DFT results

ordered Ga<sub>0.4</sub>Al<sub>0.6</sub>N (R3m, no. 160), under an applied pressure of 2 GPa | PET-OMAD-S (machine-learned potential) | mean lattice thermal conductivity at 300 K: 120.8 W/(m K) | lattice thermal conductivity across the c axis at 300 K: 147.4 W/(m K) | mean lattice thermal conductivity at 300 K with a single isotope of each element: 128.7 W/(m K)
Ta<sub>5</sub>VC<sub>3</sub> (P3m1, no. 156) | r2SCAN-L (remark: doubtful: it includes the strain energy of another functional's geometry) | formation energy: -0.63 eV/atom
Ga<sub>2</sub>AlN<sub>2</sub>P (Imm2, no. 44), (100)-plane biaxial strain: +1% | GGA-PBEsol (remark: without LO-TO splitting) | highest zone-center phonon: 629 cm-1
In<sub>2</sub>BP<sub>3</sub> (I-4m2, no. 119), uniaxial [001] strain of -3% | TPSS | calculated smallest direct gap: 0.287 eV
Cr<sub>2</sub>MoVN<sub>4</sub> (P3m1, no. 156), (0001)-plane biaxial strain: +2.4%, cell clamped out of plane | r²SCAN (remark: without LO-TO splitting) | highest zone-center phonon: 600 cm-1
CuPt<sub>3</sub>Cd<sub>8</sub> (Pm-3m, no. 221) | r2SCAN-L | density of states within about 0.4 eV of the Fermi level: 0.377 states/eV per atom | energy of mixing from PtCd2 and CuCd2 in the Fm-3m structure: 7.897 meV/atom
Ag<sub>2</sub>PtCu<sub>2</sub>Al<sub>3</sub> (Cmm2, no. 35), constrained to the Ir<sub>2</sub>PtCu<sub>2</sub>Al<sub>3</sub> lattice | GGA-PBEsol | resistivity at 300 K: 9.1 μΩ cm
Nb<sub>2</sub>Pt (I4/mcm, no. 140), under an applied pressure of 9 GPa | r²SCAN (remark: without LO-TO splitting) | highest zone-center phonon: 283 cm-1
YNiC<sub>2</sub> (Amm2, no. 38) | r²SCAN | transverse speed of sound in a polycrystal: 4.190 km/s | elastic Debye temperature: 602.3 K [experimental value: YNiC2 (Cm): Debye temperature = 620 K (polycrystal, calorimetric, relaxation calorimetry)]
BaMgAu<sub>2</sub>Si<sub>2</sub> (P-3m1, no. 164) | r²SCAN | density: 7.816 g/cm³ | mean distance to the nearest neighbour: 2.732 Å | lattice constant a: 4.347 Å | lattice constant c: 7.940 Å | mean distance from the Si site to its 7 nearest neighbours: 2.787 Å
Ca<sub>2</sub>Pd<sub>3</sub>Si (R-3m, no. 166), (11-20)-plane biaxial strain: -1% | PET-OMat-S (machine-learned potential) | energy relative to the unstrained cell: 1.998 meV/atom | mean in-plane stress, positive in tension: -1.773 GPa
Zr<sub>3</sub>Pd<sub>2</sub>Zn (P4mm, no. 99) | GGA-PBEsol (remark: without LO-TO splitting) | highest zone-center phonon: 229 cm-1
Zn<sub>2</sub>HfO<sub>4</sub> (Cmmm, no. 65) | OFR2 | electron effective mass: 0.31 m_e
AlB<sub>4</sub>N<sub>5</sub> (I-4, no. 82), (001)-plane biaxial strain: +1.5% | r²SCAN | lattice constant a: 6.034 Å | lattice constant c: 3.758 Å | density: 3.405 g/cm³ | mean distance to the nearest neighbour: 1.609 Å | shortest distance from B to its first shell of neighbours: 1.580 Å | longest distance from B to its first shell of neighbours: 1.631 Å
wurtzite beryllium sulfide (P6<sub>3</sub>mc, no. 186), (11-20)-plane biaxial strain: +0.75% | GGA-PBEsol (remark: without LO-TO splitting) | highest zone-center phonon: 601 cm-1
Re<sub>2</sub>FeSn<sub>3</sub> (Cmmm, no. 65) | GGA-PBEsol | longitudinal speed of sound in a polycrystal: 4.709 km/s | transverse speed of sound in a polycrystal: 2.493 km/s | elastic Debye temperature: 309.5 K
SnGeSi6 (Pm) | LDA (remark: doubtful: it includes the strain energy of another functional's geometry) | energy of mixing from SnSi3 and GeSi3 in the P2/m structure: 2.675 meV/atom
LiH2N (P-421m) | r2SCAN+D3(BJ) | formation energy: -0.58 eV/atom [experimental value: LiH2N (I-4): formation enthalpy = -186.3 kJ/mol (powder)]
BaAl2SiSe6 (P1), -1.2% biaxial strain in the (010) plane | MACE-MPA-0 (machine-learned potential) (remark: without LO-TO splitting) | highest zone-center phonon: 408 cm-1
NaBeP (P-6m2, no. 187) | GGA-PBEsol | calculated band gap: 0.66 eV
HfZr<sub>2</sub>TiO<sub>8</sub> (Cmmm, no. 65) | PET-OMAD-S (machine-learned potential) (remark: without LO-TO splitting) | highest zone-center phonon: 769 cm-1
WV<sub>4</sub>C<sub>5</sub> (P-6m2, no. 187) | mBEEF (remark: doubtful: it includes the strain energy of another functional's geometry) | formation energy: -0.09 eV/atom
HfCu<sub>4</sub>Al<sub>3</sub> (P4/mmm, no. 123) | LDA | density of states within about 0.2 eV of the Fermi level: 0.280 states/eV per atom
BaSrAg<sub>2</sub>As<sub>2</sub> (P-3m1, no. 164), constrained to the BaSrAg<sub>2</sub>P<sub>2</sub> lattice | LDA | density of states within about 0.2 eV of the Fermi level: 0.102 states/eV per atom
PdAg (Fddd) | PBEsol+DMFT | calculated band gap: 0.00 eV
Ga<sub>2</sub>PBi (I-42d, no. 122) | MS2 (remark: doubtful: it includes the strain energy of another functional's geometry) | formation energy: -0.13 eV/atom
MgScCu<sub>2</sub> (Fm-3m, no. 225) | GGA-PBEsol | formation energy: -0.20 eV/atom
VCu (P4/nmm, no. 129), under an applied pressure of 16 GPa | r2SCAN-L | calculated band gap: 0.00 eV
Sc3Au2Zn3 (P-62m) | r2SCAN+SOC | volume: 18.8 Å³/atom
Ag2 Be1 Ge1 Se4 (I-4, No. 82) | HISS+SOC | volume: 22.9 Å³/atom
In2Ga2AlSb5 (R3m) | r²SCAN | lowest optical phonon at the zone centre (negative if imaginary): 28.43 cm⁻¹ | mean lattice thermal conductivity at 300 K: 13.20 W/(m K) | lattice thermal conductivity across the c axis at 300 K: 15.01 W/(m K) | mean lattice thermal conductivity at 300 K with a single isotope of each element: 13.36 W/(m K)
Mo<sub>2</sub>Al (I4/mcm, no. 140) | rev-vdW-DF2 | volume: 15.3 Å³/atom